DFT results

formula & symmetry & system & method & remark & result & lab value \\
\hline
Fe3Ni5 & No. 160 & - & N12 & doubtful: it includes the strain energy of another functional's geometry & formation energy 0.03 eV/atom & - \\
Nb2CrMn(110) slab & No. 225 & 10.8 Å thick & DFT (LDA) & - & magnetization M 0.27 μB/atom & - \\
LaIr2GeP & No. 129 & neutral Ir vacancy (V_{Ir}) (5-fold site), pure-element reservoirs, 30-atom supercell & DFT (r2SCAN) & - & defect formation enthalpy ΔHf 1.37 eV & - \\
AgSnZnMnSe4 & C2 & - & DFT (r2SCAN) & - & electronic DOS in a window of about ±0.4 eV centered on the Fermi energy 0.163 states/eV per atom; spin polarisation near the Fermi level -38.46 %; maximum local spin moment 4.198 μ_B & - \\
Y3MnAl3SiGe & No. 174 & - & TM & doubtful: it includes the strain energy of another functional's geometry & mixing enthalpy with respect to P-62m Y3MnAl3Si2 and P-62m Y3MnAl3Ge2 0.207 meV per atom & - \\
MgCu2SiSe3Te & Cm & (010) surface, 8.2 Å film & optPBE-vdW & - & electron affinity (EA) 4.01 eV & - \\
VCu5Al2 & Pmmm & neutral Al vacancy (site 2 of 2), 32-atom cell & PBEsol+DMFT & - & largest lasting magnetic moment of any d shell in the paramagnetic regime 1.538 μ_B; max. instantaneous d moment 2.425 μ_B & - \\
ZrTa5Mo6 & No. 12 & - & r2SCAN+SOC & - & electronic DOS in a window of about ±0.4 eV centered on the Fermi energy 0.900 states/eV per atom & - \\
chalcopyrite silver indium ditelluride & - & Sc replacing Ag (Sc_{Ag}), substitution level 1/8 & hybrid DFT (HSE06) & - & computed width of the largest electronic gap close to EF 0.922 eV; computed gap between the highest occupied and lowest unoccupied levels 0.000 eV & undoped AgInTe2 (I-42d): band gap = 1.03 eV \\
dicobalt diphosphate(010) slab & No. 14 & 9.7 Å thick & DFT-PBEsol & not the ground state & maximum local spin moment 2.532 μ_B & - \\
BaCa3Al8 & No. 156 & Sc replacing Ca (Sc_{Ca}) (next to 12 Al, 3 Ba and 1 Ca), substitution level 1/9 & DFT (r2SCAN) & doubtful: it includes the strain energy of another functional's geometry & ΔE_sub 0.17 eV & - \\
Ga5Al3P6As2 & No. 8 & Zn replacing Al (Zn_{Al}) (next to 3 As and 1 P), substitution level 1/6 & DFT (r2SCAN) & - & ΔE_sub 1.34 eV & - \\
WCo2Pt(100) slab & No. 119 & 3.7 Å thick & DFT (LDA) & doubtful: the result may owe much to the strain of another method's geometry & maximum local spin moment 1.546 μ_B & - \\
Nb4Mo3Cr & P4/mmm & (110) surface, 6.7 Å film & DFT (r2SCAN) & - & magnetization M 0.16 μB/atom & - \\
Zr4Cu3AuAlGa3 & R3m & - & r2SCAN+SOC & - & computed E_gap 0.00 eV & - \\
Ga3TeSeS & No. 8 & 2D sheet, 1 ML & r2SCAN+D3(BJ) & - & computed E_gap 1.90 eV & - \\
MgPd4In3 & No. 139 & neutral Pd on the In site (Pd_{In}) (8-fold site), pure-element reservoirs, 32-atom supercell & r2SCAN+D3(BJ)-ATM & - & defect formation enthalpy ΔHf 0.84 eV & - \\
MgCo5Ga4 & P4/mmm & (110) surface, 4.1 Å film & DFT (r2SCAN) & - & computed E_gap 0.00 eV & - \\
AlVO4 & P2/c & Ge substituting for Al, 1 in 4 & DFT (r2SCAN) & - & computed gap between the highest occupied and lowest unoccupied levels 0.353 eV & - \\
Cs2NpBr6(111) slab & No. 225 & 19.0 Å thick & DFT-PBEsol & - & magnetization M 0.33 μB/atom & - \\
Cs2CaCd2O4 & C2/m & As substituting for O (6-fold site), 1 in 12 & DFT (r2SCAN) & - & ΔE_sub 4.12 eV & - \\
TaNi3 & - & (0001)-oriented slab, ~13 Å thick, outermost Ni replaced by Cu & hybrid DFT (HSE06) & - & vacuum work function 4.62 eV & - \\
Rb2NaRhBr6(11-20) slab & No. 164 & 11.0 Å thick & hybrid DFT (HSE06) & - & electron affinity (EA) 3.98 eV & - \\
ZrCu2Ga & No. 225 & Si replacing Ga (Si_{Ga}), substitution level 1/8 & hybrid DFT (HSE06) & - & electronic DOS in a window of about ±0.4 eV centered on the Fermi energy 0.253 states/eV per atom & - \\